compound, space group, system, method, remark, result, experiment
Sc4Ag4Al3Ga, Imm2, -, DFT-PBEsol, -, "density of states within about 0.4 eV of the Fermi energy 0.679 states/eV per atom; Hill-averaged shear modulus G_H 51.23 GPa; Young's modulus (Voigt–Reuss–Hill average) 129.9 GPa; maximum phonon frequency at Γ (simulation cell) 308.7 cm-1; Poisson's ratio (Hill) 0.268; speed of sound (longitudinal, polycrystalline) 5.281 km/s", -
Hf3V3C2N4, P3m1, on the lattice of Ti3V3C2N4, DFT-PBEsol, -, density of states within about 0.4 eV of the Fermi energy 0.404 states/eV per atom, -
Pd₃O₄, "Cmmm, No. 65", -, DFT-r2SCAN, -, density of states within about 0.4 eV of the Fermi energy 0.450 states/eV per atom; maximum phonon frequency at Γ (simulation cell) 549.0 cm-1, -
Pd₂AlSn₃, "Pn3̄m, No. 224", -, DFT-PBEsol, doubtful, density of states within about 0.4 eV of the Fermi energy 0.388 states/eV per atom; mixing enthalpy with respect to Fm3̄m PdAl₂ and Fm3̄m PdSn₂ 27.99 meV/atom, -
MnFe₂S₄, "C2/m, No. 12", -, DFT-HSE06, -, density of states within about 0.4 eV of the Fermi energy 0.175 states/eV per atom; spin polarization near the Fermi level 46.87 %, -
ScTiZr6Cu4, I4mm, -, r2SCAN+SOC, -, density of states within about 0.4 eV of the Fermi energy 0.691 states/eV per atom, -
Hf3Au, Pm-3n, -, BEEF-vdW, -, density of states within about 0.4 eV of the Fermi energy 1.021 states/eV per atom, -
Y2HfZn3, C2/m, -, WC, -, density of states within about 0.4 eV of the Fermi energy 0.907 states/eV per atom, -
BaAg₃Pb, "Fmm2, No. 42", -, r2SCAN+SOC, -, density of states within about 0.4 eV of the Fermi energy 0.411 states/eV per atom, -
η-Mn₃N₂, -, -, TM, -, density of states within about 0.4 eV of the Fermi energy 0.452 states/eV per atom; highest spin magnetic moment among all atomic sites 3.358 Bohr magnetons, "ordered moment 3.4 μB (for Mn, 11 K, neutron powder diffraction)"
ZrNb₂ReS₈, "P3m1, No. 156", -0.8% biaxial strain in the (0001) plane, rVV10, "doubtful: the cells may be in different spin or electronic states, so their differences needn't come from the stated change", density of states within about 0.4 eV of the Fermi energy 0.592 states/eV per atom; spin polarization near the Fermi level -3.21 %; highest spin magnetic moment among all atomic sites 0.305 Bohr magnetons, -
Pb2CGe, P3m1, -, DFT-PBEsol, -, density of states within about 0.4 eV of the Fermi energy 0.367 states/eV per atom; Hill-averaged shear modulus G_H 18.75 GPa; Young's modulus (Voigt–Reuss–Hill average) 50.61 GPa; C11 79.39 GPa; C12 39.43 GPa; C13 44.10 GPa, -
Ta₂Zr₃VN₆, "P6̄m2, No. 187", -, DFT-PBEsol, -, density of states within about 0.4 eV of the Fermi energy 0.404 states/eV per atom; Hill-averaged shear modulus G_H 146.1 GPa; Young's modulus (Voigt–Reuss–Hill average) 376.9 GPa; C11 532.9 GPa; C12 163.4 GPa; C13 181.6 GPa, -
Rh3Pt3Au2Zn4, I4/mmm, -, DFT-PBEsol, -, density of states within about 0.4 eV of the Fermi energy 0.722 states/eV per atom, -
Mo₂WRu₃Ni₆, "C2/m, No. 12", -1.2% biaxial strain in the (001) plane, DFT-r2SCAN, -, density of states within about 0.4 eV of the Fermi energy 0.818 states/eV per atom; energy difference ΔE with respect to the unstrained lattice 6.466 meV/atom; mean in-plane normal stress in the tension-positive convention -7.071 GPa, -
Y₃Zr₃Sb₂As₄, "P1̄, No. 2", -, HSE12, -, density of states within about 0.4 eV of the Fermi energy 0.347 states/eV per atom; mixing enthalpy with respect to R3̄m YZrSb₂ and R3̄m YZrAs₂ 25.17 meV/atom, -